Calculated properties

formula, symmetry, system, theory, remark, volume [Å³/atom], experiment
Nb3Pt2, I4/mmm, -, DFT (PBEsol), -, 16.3, -
BaPt4Cd, F-43m, +1% biaxial strain in the (001) plane, r2SCAN meta-GGA, -, 19.7, -
CuGaSn, F-43m, -, r2SCAN meta-GGA, -, 18.9, -
CGeSi2, P3m1, biaxially strained by +0.8% in the (0001) plane, r2SCAN meta-GGA, -, 15.4, -
Al3AsNP, Imm2, biaxially strained by -1% in the (001) plane, vdW-DF3-opt2, -, 17.2, -
Ta3W2Nb, Cmm2, -, HSE06 hybrid DFT, -, 17.2, -
MgO2Zn, P6_3mc, pressurized to 3 GPa, DFT (PBEsol), -, 11.6, -
AcTe2Tl, R-3m, -, PET-MAD-S 1.6 (machine-learned potential), -, 40.7, -
BeSeTeZn, Pmm2, -, rMS-RPBEl, -, 23.1, -
F6O2Rh, P-1, -, rVV10, -, 13.4, volume = 12.90 Å³/atom (diffraction)
In2MgO6Zn2, R3m, -, DFT (PBEsol), -, 12.7, -
Ge4Hf3Nb2Ta2Zr, C2, -, r2SCAN meta-GGA, -, 18.3, -
As3In4P, P-4m2, -, r2SCAN meta-GGA, -, 27.8, -
KRb3SeTe, R3m, -, DFT (PBEsol), -, 44.7, -
Al5Cu4Rh, P4/m, -, PET-OMAD-S (machine-learned potential), doubtful: it relaxed to a cell whose proportions differ from the given one's by over 8%, 13.0, -
WB, P21/m, -, DFT (PBEsol), -, 10.3, WB (I41/amd): volume = 10.27 Å³/atom (diffraction)